{"formula": "face-centered cubic Ti", "xc": "MACE-MPA-0 (machine-learned potential)", "volume [Å^3/atom]": 17.4, "experimental value": "Ti (P63/mmc): volume = 17.64 Å³/atom (diffraction)"}
{"formula": "YCd3 intermetallic", "sg": "Fm-3m, No. 225", "case": "at 4 gigapascals", "xc": "GGA-PBEsol", "lowest zone-center optical phonon frequency (negative if imaginary) [cm^-1]": 112.7}
{"formula": "SiO2", "sg": "I-4, No. 82", "xc": "HSE06@PBE", "theoretical smallest direct gap [eV]": 7.438, "experimental value": "SiO2 (P42/mnm): optical gap = 8.75 eV (single crystal, 290 K, optical absorption threshold)"}
{"formula": "Cd2SSe", "sg": "Cm", "xc": "PET-MAD-S 1.6 (machine-learned potential)", "volume [Å^3/atom]": 27.0}
{"formula": "TaMnAl10", "sg": "P312", "xc": "PET-OMat-S (machine-learned potential)", "polycrystalline shear modulus in the Voigt-Reuss-Hill approximation [GPa]": 71.59, "modulus of elasticity (Hill average) [GPa]": 175.4, "elastic stiffness c11 [GPa]": 186.9, "elastic stiffness c12 [GPa]": 52.42, "elastic stiffness c13 [GPa]": 68.96, "elastic stiffness c33 [GPa]": 205.6}
{"formula": "sodium copper selenide NaCuSe", "sg": "P4/nmm, No. 129", "case": "ε = +2% along [110], all other strain components zero", "xc": "GGA-PBEsol", "average nearest-neighbor distance [Å]": 2.666, "shortest bond length from Cu to its first coordination sphere [Å]": 2.519, "first-shell Cu bond distance (max.) [Å]": 2.519}
{"formula": "IrPtCoAl3 intermetallic", "sg": "P4mm, No. 99", "xc": "GGA-PBEsol", "formation enthalpy [eV atom⁻¹]": -0.80}
{"formula": "Pt3NiGe2Si2", "sg": "Pm, No. 6", "xc": "GGA-PBEsol", "shortest bond length from Si to its first coordination sphere [Å]": 2.348, "first-shell Si bond distance (max.) [Å]": 2.807}
{"formula": "titanium rhenium silicide TiReSi", "sg": "P-62m, No. 189", "case": "uniaxial [0001] strain of +2%", "xc": "GGA-PBE", "average transverse strain [%]": -0.480}
{"formula": "HfZrO4", "sg": "R-3m", "xc": "TPSS", "remark": "doubtful: it includes the strain energy of another functional's geometry", "formation enthalpy [eV atom⁻¹]": -3.51}
{"formula": "GeSSe", "sg": "P3m1", "xc": "DFT-LDA", "volume [Å^3/atom]": 20.0}
{"formula": "TiSi3O8", "sg": "P3", "case": "at 1.5 GPa", "xc": "r²SCAN", "remark": "doubtful", "electron effective mass [m0]": 3.96}
{"formula": "WSn3S7Se", "sg": "P3m1, No. 156", "xc": "DFT-LDA", "theoretical electronic band gap [eV]": 0.00}
{"formula": "TaNb3P4", "sg": "C2", "case": "-0.5% uniaxial strain along [100]", "xc": "DFT-LDA", "strain energy per atom [meV per atom]": 0.493, "uniaxial stress (+ tensile, − compressive) [GPa]": -2.010}
{"formula": "CuGaSSe", "sg": "Cc", "case": "+1.5% biaxial strain in the (001) plane, other dimensions held", "xc": "GGA-PBE", "theoretical electronic band gap [eV]": 0.22, "experimental value": "unstrained CuGaSSe (I-42d): optical gap = 1.92 eV (absorption)"}
{"formula": "scandium lead tin oxide Sc2PbSnO6", "sg": "R3, No. 146", "case": "under +6.75% shear between [1-100] and [11-20]", "xc": "r²SCAN", "electron effective mass [m0]": 0.79}
{"formula": "gallium arsenide GaAs", "xc": "GW (G0W0@PBE)", "theoretical smallest direct gap [eV]": 0.948, "experimental value": "band gap = 1.4 eV (300 K)"}
{"formula": "ordered Ge0.25Si0.75O2", "sg": "P2/m, No. 10", "xc": "r²SCAN", "lattice constant a [Å]": 4.236, "b-axis length [Å]": 2.724, "lattice parameter c [Å]": 8.495, "mass per unit volume [g/cm^3]": 4.825, "average nearest-neighbor distance [Å]": 1.786, "β (conventional cell) [deg]": 90.25}
{"formula": "monoclinic BaBiO3", "sg": "C2/m", "xc": "GGA-PBEsol", "volume [Å^3/atom]": 16.5, "experimental value": "volume = 16.35 Å³/atom (diffraction)"}
{"formula": "ZnSnPAs", "sg": "I2_12_12_1, No. 24", "case": "biaxial ε∥ = -1%, (001) plane", "xc": "GGA-PBE", "theoretical electronic band gap [eV]": 0.17}
{"formula": "TiTaSiGe", "sg": "Pmm2", "case": "+2% uniaxial strain along [010]", "xc": "r²SCAN+rVV10", "N(E) within ~0.2 eV of EF [states/eV per atom]": 0.472}
{"formula": "ordered Si1.5Ge1.5N4", "sg": "Pm, No. 6", "case": "biaxial ε∥ = +2.4%, (001) plane", "xc": "DFT-LDA", "theoretical electronic band gap [eV]": 2.70}
{"formula": "Cu3In5 intermetallic", "sg": "Pm, No. 6", "case": "biaxial ε∥ = -1%, (001) plane", "xc": "GGA-PBEsol", "N(E) within ~0.2 eV of EF [states/eV per atom]": 0.350, "strain energy per atom [meV per atom]": 1.381, "average in-plane normal stress (+ tensile, − compressive) [GPa]": -0.970}
{"formula": "lithium tin fluoride Li2SnF6", "sg": "P-31m, No. 162", "case": "uniaxial [11-20] strain of +1%", "xc": "PW91", "theoretical smallest direct gap [eV]": 4.415}
{"formula": "AgLiTaNbO6", "sg": "R3, No. 146", "case": "uniaxial [0001] strain of -1%", "xc": "MACE-MPA-0 (machine-learned potential)", "strain energy per atom [meV per atom]": 0.553, "uniaxial stress (+ tensile, − compressive) [GPa]": -1.476}
{"formula": "Ni3Ag3Sn2", "sg": "Amm2", "case": "-3% biaxial strain in the (001) plane", "xc": "GGA-PBEsol", "N(E) within ~0.2 eV of EF [states/eV per atom]": 0.572, "strain energy per atom [meV per atom]": 10.61, "average in-plane normal stress (+ tensile, − compressive) [GPa]": -3.416}
{"formula": "Mn3Ni3AsP2", "sg": "P-6, No. 174", "xc": "DFT-LDA", "total magnetic moment per atom [μB per atom]": 0.73}
{"formula": "TiWCoAl intermetallic", "sg": "Pmmm, No. 47", "xc": "PET-OMat-S (machine-learned potential)", "formation enthalpy [eV atom⁻¹]": -0.16}
{"formula": "51R-SiC", "xc": "r²SCAN+D4", "volume [Å^3/atom]": 10.3, "experimental value": "volume = 10.34 Å³/atom (51-layer polytype, diffraction)"}
{"formula": "Ge2Si", "sg": "Imm2, No. 44", "case": "at 8 gigapascals", "xc": "GGA-PBE", "remark": "doubtful", "electron effective mass [m0]": 0.26}
{"formula": "ordered In0.5Ga0.5As0.5Sb0.5", "sg": "Pmm2, No. 25", "xc": "GGA-PBEsol", "incompressibility [GPa]": 53}
{"formula": "GeHfO3", "sg": "Amm2, No. 38", "xc": "GGA-PBE", "remark": "without LO-TO splitting", "ω_max(Γ) [cm^-1]": 607}